Computed values

K3Ta(O2)4 (I-42m); DFT-r2SCAN; ε_s: 10.2
PdPtSn4 (P4/mmm); DFT-r2SCAN; intrinsic resistivity at 300 K: 11.8 μΩ·cm
Ni2GaAl2 (P-3m1), wavelength: 633, thickness: 10; DFT-PBE; CIELAB chroma C*_ab: 2; flat-surface solar absorptance: 45 %; daylight transmission through a film of thickness 10 nm: 28 %; width of the hyperbolic energy window: 0.00 eV
CuTlIn (F-43m); anisotropic Eliashberg theory in PBEsol; superconducting critical temperature T_c (anisotropic Migdal–Eliashberg): 0.2 K
ThZnAsN (R-3m); DFT-r2SCAN; V/N: 19.2 Å³/atom
Mg3PbO (Pm-3m); PBEsol with the coupling to phonons; Sommerfeld coefficient: 1.59 mJ/(mol K²)
Na3AgCl4 (Pm-3m); DD-RSH-CAM with spin-orbit coupling; calculated bandgap difference (lowest direct − fundamental, DD-RSH-CAM): 1.57 eV
NaYbSb (F-43m), temperature: 300; Boltzmann equation in PET-OMat, on a structure that the potential relaxed and DFT didn't; relative weight of the Wigner coherence term in κ_lat at room temperature (BTE with an ML interatomic potential): 1 %; proportion of heat-carrying phonon scattering due to 4-phonon interactions at room temperature (Peierls-Boltzmann equation, machine-learning force field): 12 %; Λ at κ_cum/κ_L = 0.5 (MLP-based phonon BTE, 300 K): 108.5 nm
Sr(SCN)2 (Pnnm); DFT-PBEsol; calculated direct band gap: 3.02 eV
Li2ScRhSi2 (Pmn21); DFT-PBEsol; theoretical density: 3.86 g cm⁻³; Fermi-level density of states: 0.50 per eV per atom
Hf5O7F6 (Pmma); DFT-HSE06 (remark: without LO-TO splitting); top zone-centre optical mode: 896 cm-1
RbBSe2 (C2/c); r²SCAN+rVV10; net spin moment: 0.00 μ_B/atom
NaIO3 (Pnma), temperature: 300; Boltzmann equation in r²SCAN; r2SCAN direction-averaged lattice thermal conductivity κ_L at room temperature: 1.56 W m-1 K-1; r2SCAN BTE phonon thermal conductivity κ_ph in the direction of poorest heat conduction at room temperature: 1.48 W m-1 K-1; ratio of maximum to minimum directional lattice thermal conductivity at room temperature from the Boltzmann transport equation with the r2SCAN functional: 1.16; mean fractional phonon linewidth at room temperature from r²SCAN Boltzmann transport calculations: 4.0 %; r2SCAN BTE coherent share of κ_lat at room temperature: 20 %
Zr2SiB3 (Cmcm); a learned potential, on a structure that the potential relaxed and DFT didn't; volume after relaxation with a machine-learning interatomic potential instead of DFT: 12.01 Å³/atom; MLIP formation energy (MLIP-relaxed structure, no DFT relaxation): -0.822 eV per atom; energy relative to competing phases from a machine-learning potential, on a geometry optimized with the potential but not with DFT: 152 meV atom⁻¹
Na2GeTe3 (Cmc21); r²SCAN+rVV10; formation enthalpy: -0.55 eV per atom
cubic EuNbO3; DFT-r2SCAN; V/N: 13.1 Å³/atom [experimental value: EuNbO3 (Imma): volume = 12.92 Å³/atom (90 K, diffraction)]
LiB5C (P212121); r²SCAN+rVV10; calculated Kane energy parameter of the lowest vertical band-to-band transition: 0.00 eV
LaCo4Si3P9 (R3); DFT-r2SCAN; formation enthalpy: -0.60 eV per atom
CsSiBr3 (R3m); r²SCAN+rVV10; V/N: 34.4 Å³/atom
ScPO4 (Cmcm); DFT-r2SCAN; theoretical density: 3.29 g cm⁻³; energy above the lowest-energy combination of other phases: 60 meV atom⁻¹; cohesive energy: 6.22 eV per atom [experimental value: ScPO4 (tetragonal, I41/amd): density = 3.7 g/cm³]
KTl2NbTe4 (I-42m); r²SCAN+rVV10; formation enthalpy: -0.57 eV per atom
NaNbBr2Cl6 (P-1), gap: HSE06, wavelength: 633, thickness: 500; r²SCAN with independent particles and HSE06's gap; IPA optical dielectric constant: 4.22
Ca2ScAsO6 (P21/c); DFT-r2SCAN; net spin moment: 0.00 μ_B/atom
Na2BeSnS4 (I-42m); DFT-r2SCAN; theoretical density: 3.12 g cm⁻³; energy above the lowest-energy combination of other phases: 104 meV atom⁻¹; cohesive energy: 3.61 eV per atom